compound; symmetry; measured; method; remark; result
Al4Te3S; Cm; -; r²SCAN+D3(BJ)-ATM; -; ε(0) 8
wurtzite InSb; P63mc; InSb (F-43m): highest zone-centre phonon 179.5 cm⁻¹ (300 K, THz-TDS and far-FTIR reflectivity); DFT-PBEsol; without LO-TO splitting; maximum zone-center phonon frequency (no LO-TO splitting) 174 1/cm